Calculated properties

compound; symmetry; system; method; remark; result; observed
bcc Na; -; under 2 GPa pressure; r2SCAN; -; "electron-phonon coupling constant λ 0.115; electrons' mean free path at 300 K 62.42 nm"; Na (Im-3m) at ambient pressure: electron–phonon coupling constant = 0.16 (recommended thermodynamic lambda)
3C-CSi; -; -; GW (G0W0 from PBE); -; computed band gap 2.22 eV; band gap = 2.36 eV (3C, approximate)
InAlO3; R3m; -1.5% biaxial strain in the (0001) plane; PBEsol; -; "lattice constant a 3.194 Å; lattice constant c 18.15 Å; density 5.897 g/cm³; mean distance to the nearest neighbour 1.929 Å; shortest distance from O to its first shell of neighbours 1.844 Å; longest distance from O to its first shell of neighbours 1.908 Å"; -
L1₁-ordered CuPt; -; +4.5% [0001] uniaxial strain; LDA; doubtful; density of states within about 0.2 eV of the Fermi level 0.383 states/eV per atom; -
tetragonal B₂TaZr; P4/mmm, no. 123; -; PW91; -; "density of states within about 0.2 eV of the Fermi level 0.326 states/eV per atom; mean Fermi velocity 7.538 10⁵ m/s"; -
cubic Rb₃W; Fm-3m, no. 225; -; PBEsol; -; bulk modulus 9 GPa; -
cubic CaF₂; -; -; PET-OMat-S (machine-learned potential); without LO-TO splitting; highest zone-center phonon frequency 306 cm-1; highest zone-centre phonon = 320 cm⁻¹ (fluorite, Raman spectroscopy)
MAX-phase CGeTi₂; -; under 12 GPa pressure; MACE-MPA-0 (machine-learned potential); -; volume 12.5 Å³/atom; -
alpha-LiAlO2; R-3m; -; GW (G0W0 from PBE); -; computed band gap 9.25 eV; -
zinc-blende MgSe; F-43m; -; PBE0@PBE; -; computed band gap 4.25 eV; band gap = 4.05 eV (zinc blende, 300 K)
Cd3STe2; I-4m2; -; PBEsol+D3; -; formation energy -0.37 eV/atom; -
trigonal Al₂CNNb₄; P-3m1, no. 164; -; PBEsol; -; formation energy -0.70 eV/atom; -
cubic ordered Zn₀.₂₅Cd₀.₇₅S; P-43m, no. 215; -; PBE; -; energy of mixing from ZnS and CdS in the F-43m structure 10.12 meV/atom; -
zinc-blende CdTe; F-43m, no. 216; +3% [001] uniaxial strain; PBE; -; mean electron effective mass 0.05 m_e; unstrained CdTe (zincblende, F-43m): electron mass = 0.11 m_e (300 K)
HfZrAlN3; I4mm; -; WC; -; density of states within about 0.2 eV of the Fermi level 0.192 states/eV per atom; -
bcc Nb; -; -; PBE; -; bulk modulus 169 GPa; bulk modulus = 170.3 GPa (bcc)
VWSi4; Cmmm; -; LDA; doubtful: it includes the strain energy of another functional's geometry; formation energy -0.48 eV/atom; -
cubic perovskite CsCaBr3; Pm-3m; -; GW (G0W0 from PBEsol); -; computed band gap 6.67 eV; -
rhombohedral InNaO₂; R-3m, no. 166; -1.5% [0001] uniaxial strain; PBEsol; -; mean transverse strain 0.236 %; -
tetragonal In₂NSb; P-4m2, no. 115; -; TPSS; -; volume 24.4 Å³/atom; -
rorisite (CaFCl); P4/nmm; +1.5% biaxial strain in the (001) plane; optB88-vdW; doubtful; hole mass (harmonic mean over directions) 1.647 m_e; -
rhombohedral Cu₂GaO₄Sc; R-3m, no. 166; 1/1 SL; r2SCAN; doubtful: two programs disagree under PBEsol; hole mass (harmonic mean over directions) 8.551 m_e; -
hcp Re; P63/mmc; at 5 GPa; rev-vdW-DF2; -; density of states within about 0.2 eV of the Fermi level 0.791 states/eV per atom; -
Li3In2; R-3m; -; PBEsol; -; "density of states within about 0.2 eV of the Fermi level 0.210 states/eV per atom; Drude plasma energy (mean over directions) 5.436 eV; Drude plasma energy (in the basal plane) 5.748 eV; Drude plasma energy (along c) 4.751 eV; resistivity times mean free path, ρλ (mean over directions) 16.78 10⁻¹⁶ Ω m²; resistivity times mean free path, ρλ (in the basal plane) 15.20 10⁻¹⁶ Ω m²"; -
cubic BAs; F-43m; -2.4% biaxial strain in the (111) plane; PBE+D2; -; volume 13.0 Å³/atom; unstrained BAs (F-43m): volume = 13.63 Å³/atom (diffraction)
zinc-blende BP; F-43m; -1% uniaxial strain along [111]; HSE06; -; computed smallest direct gap 4.250 eV; BP (F-43m): smallest direct gap = 4.25 eV (film, photo- and electroreflectance)
hexagonal Cu₃Ni₃Sn₂; P-6m2, no. 187; -; r2SCAN; -; computed band gap 0.00 eV; -
diamond cubic Sn; -; +2% [111] uniaxial strain; r2SCAN; -; lowest optical phonon at the zone centre (negative if imaginary) 184.3 cm⁻¹; -
rhombohedral CdSSeSn; R3m, no. 160; with the lattice vectors of PbSnSSe; PBEsol; -; hole mass (harmonic mean over directions) 0.403 m_e; -
perovskite F₃KMg; -; -; PBE; -; bulk modulus 67 GPa; bulk modulus = 75.6 GPa (298 K, ultrasonic pulse superposition)
trigonal C₃Si₂Ta; P3m1, no. 156; -; PET-OMat-S (machine-learned potential); -; formation energy -0.02 eV/atom; -
trigonal RhRu; P-3m1, no. 164; -; PET-OMAD-S (machine-learned potential); -; volume 13.4 Å³/atom; -